Computed values

At the PET-OMAD-S (machine-learned potential) level, tungsten triselenide (WSe3) in Pm-3m (+1.6% biaxial strain in the (001) plane) (remark: without LO-TO splitting) shows a highest phonon wavenumber at q = 0 (without LO–TO splitting) of 254 cm-1.
According to MACE-MPA-0 (machine-learned potential), ZrHfZn4 intermetallic in F-43m (remark: without LO-TO splitting) has a highest phonon wavenumber at q = 0 (without LO–TO splitting) of 215 cm-1.
Experimentally, unstrained VO2 (low-temperature phase, P21/c) has a highest zone-centre phonon of 710 cm⁻¹ (infrared-active, E perpendicular to a_m, infrared spectroscopy). According to PBEsol, rutile vanadium(IV) oxide in P42/mnm (+2% uniaxial strain along [110]) (remark: without LO-TO splitting) has a highest phonon wavenumber at q = 0 (without LO–TO splitting) of 678 cm-1.
At the PBEsol level, Pb2HfGeN4 in Cm (on the lattice of Sn2HfGeN4) (remark: without LO-TO splitting) shows a highest phonon wavenumber at q = 0 (without LO–TO splitting) of 839 cm-1.
According to rVV10, tantalum niobium titanium sulfide (Ta2NbTiS8) in Pmm2 (remark: without LO-TO splitting) has a highest phonon wavenumber at q = 0 (without LO–TO splitting) of 381 cm-1.
According to HSE06, GaCu3 intermetallic in Pm-3m (remark: without LO-TO splitting) has a highest phonon wavenumber at q = 0 (without LO–TO splitting) of 218 cm-1.
According to r²SCAN, TaRh2Ni intermetallic in P4/mmm (remark: without LO-TO splitting) has a highest phonon wavenumber at q = 0 (without LO–TO splitting) of 237 cm-1.
According to HSE06, Gd3ScO in Pm-3m (at 1.5 GPa) (remark: not the ground state; without LO-TO splitting) has a highest phonon wavenumber at q = 0 (without LO–TO splitting) of 269 cm-1.
According to PET-OMat-S (machine-learned potential), Ca3BSbO3 in P63/mmc (remark: without LO-TO splitting) has a highest phonon wavenumber at q = 0 (without LO–TO splitting) of 1227 cm-1.
According to HISS, Sr2Au3Ge in R-3m (remark: without LO-TO splitting) has a highest phonon wavenumber at q = 0 (without LO–TO splitting) of 146 cm-1.
At the rVV10 level, Al4Se3S3 in Cm (remark: without LO-TO splitting) shows a highest phonon wavenumber at q = 0 (without LO–TO splitting) of 481 cm-1.
At the PBEsol level, titanium nickel phosphide (TiNi6P4) in P-6m2 (remark: without LO-TO splitting) shows a highest phonon wavenumber at q = 0 (without LO–TO splitting) of 448 cm-1.
According to PBEsol, CdZn2S3 in P31m (remark: without LO-TO splitting) has a highest phonon wavenumber at q = 0 (without LO–TO splitting) of 333 cm-1.
According to PET-OMAD-S (machine-learned potential), Nb4Ti3Mo2 in P-3m1 (remark: without LO-TO splitting) has a highest phonon wavenumber at q = 0 (without LO–TO splitting) of 247 cm-1.
Experimentally, MgSiO3 (R-3) has a highest zone-centre phonon of 802 cm⁻¹ (powder, 293 K, Raman spectroscopy). According to PET-OMat-S (machine-learned potential), post-perovskite magnesium metasilicate (remark: without LO-TO splitting) has a highest phonon wavenumber at q = 0 (without LO–TO splitting) of 786 cm-1.
According to SevenNet-0 (machine-learned potential), Cu3Au-type Ir3Ti (+2% biaxial strain in the (001) plane, other dimensions held) (remark: without LO-TO splitting) has a highest phonon wavenumber at q = 0 (without LO–TO splitting) of 127 cm-1.
According to PET-OMat-S (machine-learned potential), L12-ordered Pd3Co (remark: without LO-TO splitting) has a highest phonon wavenumber at q = 0 (without LO–TO splitting) of 212 cm-1.
According to r²SCAN, NiPt2Au9 intermetallic in C2/m (-1.5% biaxial strain in the (001) plane) (remark: without LO-TO splitting) has a highest phonon wavenumber at q = 0 (without LO–TO splitting) of 169 cm-1.
According to r²SCAN, Ni5Cu in P4/mmm (remark: without LO-TO splitting) has a highest phonon wavenumber at q = 0 (without LO–TO splitting) of 297 cm-1.
According to PBEsol, W3Zn2CdAl6 in Fmmm (remark: without LO-TO splitting) has a highest phonon wavenumber at q = 0 (without LO–TO splitting) of 392 cm-1.
At the PBEsol level, K5H4Cl in Immm (remark: without LO-TO splitting) shows a highest phonon wavenumber at q = 0 (without LO–TO splitting) of 715 cm-1.
At the PBEsol0 level, ThOsH6 in R-3m (at 4 GPa) (remark: without LO-TO splitting) shows a highest phonon wavenumber at q = 0 (without LO–TO splitting) of 2159 cm-1.
Measurements on unstrained PbS (Fm-3m) find a highest zone-centre phonon of 65.04 cm⁻¹ (300 K, zone-centre TO phonon). At the PBEsol level, galena (lead sulphide) in Fm-3m (-0.5% uniaxial strain along [110]) (remark: without LO-TO splitting) shows a highest phonon wavenumber at q = 0 (without LO–TO splitting) of 73 cm-1.
At the HSE06 level, Ga3CuAs2Se2 in P-4m2 (at 1.5 GPa) (remark: without LO-TO splitting) shows a highest phonon wavenumber at q = 0 (without LO–TO splitting) of 288 cm-1.